First-principles data

Sc₂O₃ (P6₃mc), under an applied pressure of 12 GPa by r2SCAN meta-GGA -> absorption edge at α = 10 μm⁻¹ 2.942 eV, reflectance (589 nm) 17.88 %, refractive index at 589 nm 2.465, extinction coefficient k at 589 nm 0.001, refractive index at 193 nm 2.794, extinction coefficient k at 193 nm 1.115 [experiment: Sc2O3 (Ia-3) at ambient pressure: refractive index = 1.99]
AgGaOS (P2₁/c) by M06-HF -> absorption edge at α = 10 μm⁻¹ 8.117 eV, reflectance (589 nm) 8.341 %, refractive index at 589 nm 1.812, extinction coefficient k at 589 nm 0.000, refractive index at 193 nm 2.011, extinction coefficient k at 193 nm 0.000
CO (Pnma), under an applied pressure of 0.5 GPa by r2SCAN+D3(BJ) -> absorption edge at α = 10 μm⁻¹ 6.095 eV, reflectance (589 nm) 3.687 %, refractive index at 589 nm 1.475, extinction coefficient k at 589 nm 0.000, refractive index at 193 nm 1.881, extinction coefficient k at 193 nm 0.312 [experiment: CO (P213): refractive index = 1.3 (film, at 632.8 nm, 20 K, laser interferometry)]
LiSbS₂ (Pnma), under an applied pressure of 3 GPa by r2SCAN meta-GGA -> absorption edge at α = 10 μm⁻¹ 2.380 eV, reflectance (589 nm) 31.61 %, refractive index at 589 nm 3.567, extinction coefficient k at 589 nm 0.068, refractive index at 193 nm 1.515, extinction coefficient k at 193 nm 1.785